Ga$_{3}$Al$_{3}$NAs$_{5}$ (Pmm2); DFT (LDA); enthalpy of formation: -0.4 eV atom⁻¹
Mo2SSe3, sheet, +4% uniaxial strain along a shortest lattice vector; DFT-PBE; E$_{strain}$: 14.41 meV/atom; uniaxial stress (tension positive): 3.628 N/m
ordered Ge$_{1.5}$Si$_{1.5}$N$_{4}$ (R3); PBE+D3; calculated E$_{gap}$: 3.1 eV
NiPSe$_{3}$ (R3), (0001) biaxial strain, ε = -0.75%; rev-vdW-DF2; volume per atom: 21 Å³/atom
MgPbO2 (P4mm); rev-vdW-DF2; enthalpy of formation: -1.8 eV atom⁻¹
ordered TiSe$_{0.5}$Te$_{1.5}$ (P2$_{1}$/m); rev-vdW-DF2; DOS near E$_{F}$ (about ±0.4 eV): 0.531 states/eV per atom
2H-AlP; DFT (r2SCAN); average electron effective mass: 0.32 m0
Tl2ClI (Amm2); rVV10; enthalpy of formation: -1.0 eV atom⁻¹
RbPb$_{2}$O$_{6}$I (Fm$\bar{3}$m); MACE-MPA-0 (machine-learned potential); volume per atom: 17 Å³/atom
NiAl2 (Immm), -1.6% biaxial strain in the (001) plane; DFT-PBE; volume per atom: 13 Å³/atom
SnPbSSe, ultrathin sheet; DFT (LDA) (remark: doubtful); ionization potential: 4.8 eV
ordered Ta$_{0.5}$Nb$_{0.5}$P (Pmmn); SevenNet-l3i5 (machine-learned potential); frequency of the lowest Γ-point optical mode (negative values denote imaginary frequencies): -42.90 cm-1
ordered Cd$_{0.5}$Hg$_{0.5}$Se (P3m1); Stillinger-Weber (force field); G$_{H}$: 24.62 GPa; E$_{VRH}$: 63.88 GPa; second-order elastic constant C$_{11}$: 87.36 GPa; second-order elastic constant C$_{12}$: 36.97 GPa; second-order elastic constant C$_{13}$: 33.32 GPa; second-order elastic constant C$_{33}$: 91.04 GPa
HfZrGe$_{2}$O$_{8}$ (C222); DFT-PBEsol; enthalpy of formation: -2.5 eV atom⁻¹
CoCl$_{2}$ (P$\bar{3}$m1); LDA+U; volume per atom: 19 Å³/atom [lab value: CoCl2 (R-3m): volume 21.09 Å³/atom (diffraction)]
magnesite (MgCO$_{3}$) (R$\bar{3}$c); DFT-PBE; calculated minimum direct band gap: 5.607 eV
pyrochlore Lu$_{2}$Ti$_{2}$O$_{7}$; DFT-PBE (remark: doubtful: it includes the strain energy of another functional's geometry); enthalpy of formation: -3.3 eV atom⁻¹
Ga$_{2}$Al$_{4}$N$_{3}$Sb$_{3}$ (P3m1), under 2 GPa pressure; rVV10; volume per atom: 18 Å³/atom
CsTlCl$_{3}$ (Fm$\bar{3}$m), (001) biaxial strain, ε = -3%; PBE0@PBE; calculated E$_{gap}$: 1.9 eV [lab value: unstrained CsTlCl3 (perovskite): optical gap 2.5 eV (approximate)]
otavite (CdCO3) (R-3c); DFT (LDA); average electron effective mass: 0.60 m0
B2 MgAu (Pm$\bar{3}$m); DFT-PBEsol (remark: doubtful); ρ$_{calc}$: 10.64 g/cm3
Ti$_{2}$HgN$_{2}$ (P4mm); DFT-PBE; volume per atom: 17 Å³/atom
24R-SiC, +1.5% [0001] uniaxial strain, lateral dimensions fixed; DFT (LDA); E$_{strain}$: 3.904 meV/atom; uniaxial normal stress (compression negative): 8.145 GPa
ScCu2InO4 (P2/m); DFT-PBE; static dielectric constant ε$_{0}$: 12